Computed values

r²SCAN gives GeSi7 (space group I-43m) a compression modulus of 94 GPa.
linear response in r2SCAN predicts that SrGaGe (space group P6₃/mmc) has an electron-phonon mass enhancement parameter λ at the r2SCAN level of 0.74. Experiment gives SrGaGe (alloy, P6/mmm) an electron–phonon coupling constant of 0.53 (by McMillan's formula, McMillan formula from Tc and Debye temperature).
HSE06 gives MgCdGe₂P₄ (space group I4̄) a HSE06 lattice thermal conductivity in the a direction at room temperature from the phonon BTE of 14.79 W/m-K, a lattice thermal conductivity along the b axis at room temperature from the Boltzmann transport equation with HSE06 of 14.79 W/m-K, a lattice thermal conductivity along the c axis at room temperature (BTE, HSE06) of 14.09 W/m-K, a phonon mean-free-path at a normalised accumulated thermal conductivity of 0.5 at room temperature (Peierls–Boltzmann equation, HSE06) of 318.5 nm, a mean phonon thermal conductivity κph at room temperature for isotopically pure material (Boltzmann transport, HSE06) of 15.24 W/m-K and a 4ph share of the total scattering rate of heat-carrying phonons at room temperature (HSE06 phonon BTE) of 8.6 %.
r²SCAN predicts that the (100) surface plane of MnAu₂GeS₄ (space group I4̄) has a surface formation energy of 0.3 J m-2.
r2SCAN+rVV10 predicts that K₂GeSe₃ (space group P1̄) has a magnetic moment of 0.0 μB/atom.
r²SCAN gives PbCd₂O₄ (space group Pbam) a shear modulus G of 43 GPa and a modulus of elasticity of 116 GPa.
r²SCAN gives Ni₇Pt (space group Fm3̄m) a crystal density of 11.15 g/cc, an energy above the convex hull of competing phases of 10 meV/atom, a cohesion energy of 4.82 eV atom⁻¹ and an electronic DOS g(EF) of 1.11 per eV per atom.
r²SCAN gives the (100) surface of Y2MgSe4 (space group Fd-3m) (remark: may be polar) a surface formation energy of 0.7 J m-2.
r2SCAN, quasi-harmonic to first order predicts that WNi₆Al (space group P4/mmm) has an average linear CTE at room temperature (r2SCAN) of 9.46 ppm/°C, an average linear thermal expansion coefficient from 300 to 1000 K calculated with r2SCAN of 10.2 ppm/°C, a r2SCAN Grüneisen parameter γ at room temperature of 1.88 and an isochoric temperature derivative of pressure at room temperature from r2SCAN of 6.40 MPa/K.
r²SCAN predicts that LiCd₃ (space group P6₃/mmc) has a minimum eigenvalue of the electron-phonon resistivity tensor ρe-ph at room temperature of 7.36 uOhm cm.
r²SCAN gives PdSbSe (space group P213) a crystal density of 7.82 g/cc, an energy above the convex hull of competing phases of -71 meV/atom, a cohesion energy of 3.50 eV atom⁻¹ and an electronic DOS g(EF) of 0.42 per eV per atom. In experiments on PdSbSe (P213), the density is 8.09 g/cm³ (milotaite, calculated from X-ray cell).
r²SCAN gives LaFeRhSi₂ (space group P4/nmm) a compression modulus of 117 GPa.
r²SCAN gives CaCd₇O₈ (space group P6̄m2) an a-axis lattice thermal conductivity at room temperature (r2SCAN, phonon BTE) of 7.86 W/m-K, a b-axis lattice thermal conductivity at room temperature from the Boltzmann transport equation with r2SCAN of 7.86 W/m-K, a r2SCAN BTE lattice thermal conductivity along c at room temperature of 17.93 W/m-K, a mean free path above which phonons carry half of the heat at room temperature (Boltzmann transport, r²SCAN) of 75.5 nm, a mean κ_lat at room temperature with no phonon–isotope scattering (r2SCAN phonon BTE) of 11.41 W/m-K and a four-phonon contribution to the total scattering rate of heat-carrying phonons at room temperature (BTE, r2SCAN) of 14.2 %.
r2SCAN+rVV10 predicts that Cd₅OS₄ (space group I4̄) has a lowest Γ-point optical vibrational wavenumber of 52 cm-1, a highest optical phonon frequency for q → 0 including the nonanalytic term of 432 cm-1 and a mean infrared-active phonon frequency of 248 cm-1.
Meep, on r2SCAN predicts that VNiP (space group Pnma) has a wire-grid polarisation extinction ratio for 193 nm light of 26.0 dB and a WGP transmission T (λ = 193 nm) of 29 %.
r²SCAN gives Mg₃Se₂S (space group P3̄m1) a crystal density of 3.75 g/cc, an energy above the convex hull of competing phases of 21 meV/atom and a cohesion energy of 3.71 eV atom⁻¹.